Calculated properties

HfTe in I41md by rev-vdW-DF2 → min. optical phonon freq. at Γ (imag. as negative) 82.36 cm^-1
LaCoO3 in R-3c by PBEsol → formation enthalpy -2.3 eV per atom [experiment: formation enthalpy = -1232 kJ/mol (powder, 298.15 K, acid solution calorimetry)]
ZrNb2W in P4/mmm, tetragonal by PBEsol (remark: without LO-TO splitting) → ω_max(Γ) 220 cm^-1
Ti4Rh3Au5 in C2/m, monoclinic by LDA → V/N 15 A^3/atom
YMoN3 in Ama2, orthorhombic by PBEsol → K0 136 GPa
ordered W3Ge0.5Si0.5 in Pm-3, cubic by r2SCAN → electrical resistivity at 300 K 16 uOhm cm
Y2RhPd in Fm-3m, cubic by r2SCAN → electrical resistivity at 300 K 8 uOhm cm
LaScIn2N4 in Cmmm by r2SCAN+D3(BJ)-ATM+SOC → V/N 14 A^3/atom
ordered InAs0.4Sb0.6 in Imm2, orthorhombic by GAM → computed bandgap 0.0 eV [experiment: InAs0.4Sb0.6 (alloy, F-43m): optical gap = 0.1 eV (298 K, approximate composition of gap minimum; may be raised by Moss-Burstein shift, optical absorption)]
ZnAgCu in P3m1, trigonal by r2SCAN+D3(BJ) → in-plane ρλ product 8.421 10⁻¹⁶ Ω m², c-axis resistivity–mean free path product 7.939 10⁻¹⁶ Ω m²
Pd2Ni in I4/mmm, tetragonal, +2% uniaxial strain along [001] by r2SCAN → V/N 14 A^3/atom
Li4NF in R-3m, rhombohedral by HSE06 → computed bandgap 1.9 eV